Computed values

## TiP2O6F2 (P-3m1, no. 164), -1.5% (0001) biaxial strain
rVV10 results
calculated E_g: 2.4 eV

## TaCo (Pm-3m, no. 221)
HSE06 results
remark: not the ground state; without LO-TO splitting
highest Γ-point phonon frequency: 210 cm^-1

## LiTaOsGe (F-43m, no. 216)
r2SCAN results
harmonic mean of the directional hole effective masses: 0.473 m0

## SrP3 (C2/m, no. 12)
PBEsol results
remark: without LO-TO splitting
highest Γ-point phonon frequency: 450 cm^-1

## CdPdAu6 (I4/mmm, no. 139), external pressure of 2 GPa
PET-OMat-S (machine-learned potential) results
V/N: 18 A^3/atom

## silicon carbide (SiC) (Imm2, no. 44), +2.25% (010) biaxial strain
GFN1-xTB (tight binding) results
V/N: 12 A^3/atom
observed: unstrained SiC (24-layer polytype, R3m): volume 10.37 Å³/atom (diffraction)

## Sc3Br2ClI6 (Cm)
PET-OMat-S+D3(BJ) (machine-learned potential) results
V/N: 41 A^3/atom

## La2Au3Ga (Pmm2, no. 25), in the unit cell of Sr2Au3Ga
r2SCAN+rVV10 results
N(E) within ~0.2 eV of E_F: 0.641 states/eV per atom

## AgNi2In (P63/mmc, no. 194)
SevenNet-0 (machine-learned potential) results
V/N: 15 A^3/atom

## TaNi5 (P-62m, no. 189), uniaxial [0001] strain of -1.5%
OFR2 results
N(E) within ~0.2 eV of E_F: 0.753 states/eV per atom
strain energy E_s: 2.774 meV atom⁻¹
uniaxial stress (tension positive): -4.619 GPa

## AgCuGa2 (Pmm2)
WC results
remark: doubtful: it includes the strain energy of another functional's geometry
heat of formation: 0.0 eV atom⁻¹

## ordered In0.8Ga0.2As (I-4, no. 82), in the unit cell of In4GaP5
LDA results
calculated E_g: 0.2 eV
observed: In0.8Ga0.2As (alloy, zinc blende, F-43m): band gap 0.51 eV (film, 300 K, photoluminescence)

## Zr3TiAg4In4 (P-43m, no. 215)
PET-MAD-S 1.6 (machine-learned potential) results
transverse sound velocity v_t of the polycrystalline aggregate: 1.921 km s⁻¹
Θ_D (elastic): 228.3 K

## MgCd3Te4 (P3m1), +1% uniaxial strain along [1-100]
PBEsol results
V/N: 34 A^3/atom

## ordered WS1.25Se0.75 (P3m1, no. 156), external pressure of 1.5 GPa
GFN1-xTB (tight binding) results
remark: without LO-TO splitting
highest Γ-point phonon frequency: 449 cm^-1

## Sr3Bi2Se4Te2 (R-3m, no. 166), in the unit cell of Sr3Bi2S4Te2
HSE06+D3(BJ) results
calculated E_g: 1.1 eV

## Ru2AgNi (P4mm, no. 99)
MACE-MPA-0 (machine-learned potential) results
polycrystalline shear modulus in the Voigt-Reuss-Hill approximation: 77.96 GPa
Young's modulus E in the Hill approximation: 200.9 GPa
second-order elastic constant C11: 313.8 GPa
second-order elastic constant C12: 71.70 GPa
second-order elastic constant C13: 115.9 GPa
second-order elastic constant C33: 202.4 GPa

## CaAsPN4 (Cc, no. 9)
r2SCAN results
direction-averaged optical dielectric constant: 4.483
isotropically averaged refractive index n(λ → ∞): 2.117

## La2AgAuIn2Ga4 (C2, no. 5)
HSE06 results
V/N: 22 A^3/atom

## Al2PBi (I-42d, no. 122)
v2-sregTM results
remark: doubtful
electron band mass: 0.33 m0

## TiAgSn (P63/mmc, no. 194)
r2SCAN results
ρ: 8.061 g/cc
mean nearest-neighbour distance: 2.797 angstrom
lattice parameter a: 4.641 angstrom
cell parameter along the c axis: 6.061 angstrom
average of the 14 shortest interatomic distances from the Ti site: 3.072 angstrom

## Mg3ZnO4 (Pm-3m), -4.5% uniaxial strain along [111]
QSGW results
calculated E_g: 6.4 eV

## KNdTe2 (R-3m)
SevenNet-l3i5 (machine-learned potential) results
heat of formation: -1.4 eV atom⁻¹

## rhombohedral Bi (R-3m), -1.6% biaxial strain in the (11-20) plane
r2SCAN results
V/N: 36 A^3/atom
observed: unstrained Bi (R-3m): volume 35.07 Å³/atom (78 K, diffraction)